| Crystal | Space group | experiment | Functional | Result |
|---|---|---|---|---|
| La$_{3}$CuGeSe$_{7}$ | P6$_{3}$, #173 | - | r2SCAN | ΔH$_{f}$ -1.64 eV/atom |
| scheelite-type CaMoO4 | I41/a | bulk modulus = 81 GPa (powellite, single crystal, 298 K, adiabatic) | revPBE+D3 | compression modulus 76 GPa |
| cubic barium zirconate | Pm-3m, #221 | formation enthalpy = -1779.4 kJ/mol | HSEsol | ΔH$_{f}$ -3.52 eV/atom |
| filled skutterudite LaRu$_{4}$Sb$_{12}$ | - | - | HSEsol | volume 22.9 Å3/atom |
| LaAl | Cmcm | - | r2SCAN | volume 26.6 Å3/atom |
| V$_{2}$GeC | P6$_{3}$/mmc, #194 | - | optB88-vdW | c$_{33}$ 274 GPa; c$_{44}$ 145 GPa; c$_{66}$ 80.1 GPa |
| PdPb2 | I4/mcm | volume = 22.95 Å³/atom (diffraction) | LDA | volume 22.2 Å3/atom |
| barium magnesium fluoride | Cmc2$_{1}$, #36 | - | PBE0 | c$_{33}$ 99.5 GPa; c$_{44}$ 22.1 GPa; c$_{66}$ 31.0 GPa |
| Li2In2GeS6 | Cc | band gap = 3.45 eV (powder) | MS2 | calculated band gap 2.47 eV |
| LaNi$_{12}$B$_{6}$ | Cmc2$_{1}$, #36 | - | revPBE | magnetic moment per atom 0.00 Bohr magnetons per atom |
| rock salt uranium monoxide | - | - | AM05 | magnetic moment per atom 0.90 Bohr magnetons per atom |
| C15 CaAl2 | Fd-3m | a = 8.038 Å (Cu2Mg type) | HSE06 | lattice parameter a 8.017 angstrom |